DFT results

## triclinic Ag₄As₄Rb₈S₁₅Se [P1]
HSE06 results
computed maximum gap around the Fermi energy: 2.596 eV
computed E_gap (HOMO-LUMO): 2.596 eV

## monoclinic Al₆As₂P₃Sb [Cm], V_{As}⁰ center (site 1 of 2), simulation box of 36 atoms
r2SCAN+D3(BJ)-ATM results
computed maximum gap around the Fermi energy: 0.354 eV
computed E_gap (HOMO-LUMO): 0.000 eV

## monoclinic Cd₄HgS₂Se₃ [Cm]
HSE06 results
computed band gap: 1.3 eV

## Ba2BiSb3 [C2/m]
MACE-MPA-0 (machine-learned potential) results
remark: doubtful
volume per atom: 35 Å³/atom

## MoNi2Si2 [P4/mbm], neutral Si-on-Mo antisite, 30-atom cell, from the pure elements
r2SCAN+rVV10 results
defect formation enthalpy ΔHf: 2.3 eV

## monoclinic AsAuTe [P2₁/c]
PBEsol results
computed band gap: 0.0 eV

## tetragonal MnPPt₅ [P4/mmm]
HSE06 results
density of states N(E) averaged over approximately EF ± 0.4 eV: 0.317 states/eV per atom
spin polarization near the Fermi level: 13.22 %
largest atomic spin magnetic moment: 4.458 μB
lab value: ordered moment 3.051 μB (for Mn, 9 K, powder neutron diffraction)

## orthorhombic BrTeY [Pmmn], two-dimensional (2D) nanosheet, 2-layer
mBEEF results
ionization energy: 6.0 eV

## trigonal CuMg₆Pd₂(11-20) slab [P-3m1], 4.6 Å thin film
r2SCAN+SOC results
density of states N(E) averaged over approximately EF ± 0.2 eV: 0.506 states/eV per atom

## In3Ga2Te5 [I4/mmm], (100) surface, 8.6 Å film
PBEsol results
remark: doubtful
density of states N(E) averaged over approximately EF ± 0.2 eV: 0.384 states/eV per atom

## β-Ti3Au [Pm-3n], Hf substituting for Au, 1 in 8
r2SCAN+D3(BJ)+SOC results
density of states N(E) averaged over approximately EF ± 0.4 eV: 1.104 states/eV per atom

## cubic C₄CoLiO₄ [P-43m], B_{C} center, 12.5% B substitution
TASK results
total spin magnetic moment of the cell: 1.002 μB
largest atomic spin magnetic moment: 0.634 μB

## wurtzite CdTe [P63mc], Mn substituting for Cd, 1 in 18
SevenNet-0 (machine-learned potential) results
substitution energy: 0.7 eV

## tetragonal Ga₃LaRh(100) slab [I4mm], 4.3 Å thin film
HSE06 results
remark: doubtful: it includes the strain energy of another functional's geometry
surface energy σ: 1.2 J m⁻²

## tetragonal LuPt₂Si₂ [P4/nmm], V_{Pt}⁰ center (5-fold site), simulation box of 30 atoms
PBEsol results
density of states N(E) averaged over approximately EF ± 0.4 eV: 0.456 states/eV per atom

## Ti2PBi [P63/mmc], S substituting for P, 1 in 8
rev-vdW-DF2 results
density of states N(E) averaged over approximately EF ± 0.4 eV: 0.525 states/eV per atom

## monoclinic CdO₂Zn [P2], In_{Cd} center (site 2 of 2), site fraction 1/6
WC results
remark: doubtful: it includes the strain energy of another functional's geometry
substitution energy: -0.9 eV

## monoclinic Pb₃Se₄Sn₃Te₂ [Cm]
PBEsol results
mass per unit volume: 7.372 g/cm³
average nearest-neighbor distance ⟨dNN⟩: 2.977 Å
unit cell dimension a: 43.25 Å
unit-cell edge length b: 4.345 Å
lattice parameter c: 7.540 Å
conventional unit-cell parameter β: 99.98 deg

## rutile tin dioxide, Au_{Sn} center, 12.5% Au substitution
r2SCAN results
unit cell dimension a: 4.797 Å
lattice parameter c: 3.193 Å
average bond length at the dopant site (6 nearest neighbors): 2.078 Å
change in cell volume per atom: 0.814 %

## rhombohedral BiIMgSr [R-3m], two-dimensional (2D) nanosheet, 2-layer
r2SCAN+D3(BJ) results
ionization energy: 5.2 eV

## tetragonal PtTaZn₂(110) slab [P4mm], 4.0 Å thin film
HSE06 results
remark: doubtful: it includes the strain energy of another functional's geometry
surface energy σ: 1.8 J m⁻²

## orthorhombic Ag₂STe [Cmc2₁]
PBEsol results
lowest ω_opt(Γ) (< 0 if imaginary): 27.96 1/cm

## cubic Br₆Cs₂Ta [Fm-3m]
PBEsol results
E_form: -1.5 eV atom⁻¹

## L12 titanium trialuminide(111) slab, 11.4 Å thin film
LDA results
density of states N(E) averaged over approximately EF ± 0.2 eV: 0.386 states/eV per atom